First-principles data

compound	space group	observed	method	formation energy [eV/atom]
SSe2Ta2Te	P3m1, #156	-	rev-vdW-DF2	-0.75
BiGaO3	Cm	-	HSE06+D3	-1.59
CaGa6N6	P-3m1	-	r2SCANh	-0.64
CrCsF4	C2/c, #15	-	r2SCAN+U	-3.08
Fe8O16Si3	P1, #1	-	r2SCAN+U	-2.07
BeNiP	F-43m, #216	-	r²SCAN	-0.44
Cl6KTc	I-4, #82	-	r2SCAN+rVV10	-1.26
vanadium oxydibromide (VOBr2)	Imm2, #44	-	r2SCAN+D4	-1.65
CrF6Hf	P-1, #2	-	r2SCAN+U	-3.54
TlSbP2S6	P21	-	HSEsol	-0.36
potassium tetrachlorochromate(II) (K2CrCl4)	Cmce, #64	K2CrCl4 (phase not stated): formation enthalpy = -303.6 kcal/mol	r2SCAN+U+rVV10	-1.87
AlLa2MnO6	P21/c, #14	-	r2SCAN+U	-3.34
Cu2IO6	C2/c, #15	-	r2SCAN+rVV10	-0.48
LiBi3O4I2	Cmcm	-	r2SCAN+rVV10	-1.36
Fe2SnS4	Cmmm	-	r²SCAN	-0.48
CaMg2Pt	Cmcm, #63	-	r²SCAN	-0.68
AcAgSe2	R-3m, #166	-	r2SCAN+rVV10	-1.44
B2C6Ca	Fmm2, #42	-	r²SCAN	-0.21
CdI2-type TiBr2	P-3m1	formation enthalpy = -402 kJ/mol (298 K)	HSE06+D3	-1.42
BrH2O2Sc	C2/m, #12	-	r²SCAN	-2.05
Be2Co2Lu	I4/mmm, #139	-	PBE	-0.23
Pd2S3Tl	P-3m1, #164	-	PBE	-0.38
LiRhSnTh	F-43m, #216	-	r²SCAN	-0.75
Cl6GaRb2Sc	Fm-3m, #225	-	r2SCAN+rVV10	-2.10
ReO2	Pbcn	formation enthalpy = -449 kJ/mol, or -1.55 eV/atom (orthorhombic, 298 K)	PBE	-1.46
AlCu2InS4	I-4, #82	-	r²SCAN	-0.80
cubic cesium perchlorate	F-43m, #216	CsClO4 (Pnma): formation enthalpy = -443.1 kJ/mol (298.15 K, evaluated thermochemical table)	PBE	-0.65
Cs5CuO2Se	P4/mmm, #123	-	r2SCAN+rVV10	-1.23
K6LaSb3	Cmc21	-	r2SCAN+rVV10	-0.65
C2Cr3N	R-3m, #166	-	PBE	-0.15
Cl6K2NbV	C2/m, #12	-	r2SCAN+U	-1.75
LaAsTe	P21/m	-	r2SCAN+rVV10	-1.50